Simulation summary

Task: estimate the DFT (PBE) result for zincblende BP.
Answer: hole effective mass mh* harmonically averaged over directions 0.280 m0

Q: What does MACE-MPA-0 (machine-learned potential) give for Sn2Ga2Ni3 (space group Cm)?
A: The formation enthalpy is -0.25 eV/atom.

As measured, SiC (3C, F-43m) has a smallest direct gap of 6.0 eV (298 K).
Q: What does GFN1-xTB (tight binding) give for SiC (space group P63/mmc)?
A: The calculated direct band gap is 1.621 eV.

Q: What does DFT (r2SCAN) give for Sn2Ge3Si3 (space group Pm) (+2.4% biaxial strain in the (001) plane)?
A: The lattice constant a is 7.286 Å, the lattice parameter b is 4.204 Å, the unit cell dimension c is 7.088 Å, the density ρ is 4.392 g/cm3, the average distance from each atom to its closest neighbor is 2.472 Å and the min. Sn–1NN distance is 2.575 Å.

Q: What does LDA (VWN) give for tetragonal TiPbO3 (under biaxial strain of +1% in the (001) plane)?
A: The calculated bandgap is 1.84 eV.

Q: What does DFT (PBEsol) give for SnWO5 (space group Cm) (-0.75% biaxial strain in the (001) plane) (remark: doubtful)?
A: The hole effective mass mh* harmonically averaged over directions is 5.578 m0.

Task: estimate the DFT (PBE) result for NbN (space group Fm-3m) (remark: without LO-TO splitting).
Answer: highest optical phonon frequency at Γ 375 1/cm

Task: estimate the DFT (PBEsol) result for Mg4AsCl5 (space group P-62m).
Answer: calculated bandgap 2.48 eV

Q: What does DFT (PBE) give for NiSb3 (space group Im-3)?
A: The lattice constant a is 9.255 Å, the density ρ is 7.104 g/cm3, the average distance from each atom to its closest neighbor is 2.590 Å, the min. Ni–1NN distance is 2.590 Å and the d_max from Ni to its first coordination shell is 2.590 Å.

Task: estimate the DFT (PBE) result for A15 AuZr3 (under biaxial strain of -2% in the (110) plane).
Answer: density ρ 9.476 g/cm3, average distance from each atom to its closest neighbor 2.814 Å, min. Zr–1NN distance 2.706 Å, d_max from Zr to its first coordination shell 3.406 Å and strain along the (110) plane normal 1.915 %

Q: What does DFT (PBEsol) give for TiWC2 (space group R-3m)?
A: The calculated bandgap is 0.00 eV.

Measurements on unstrained MgCl2 (P-3m1) find a volume of 22.68 Å³/atom (diffraction).
Q: What does PBEsol+D3 give for MgCl2 (space group P42/mnm) (under biaxial strain of +2% in the (001) plane)?
A: The average volume per atom is 21.6 Å^3/atom.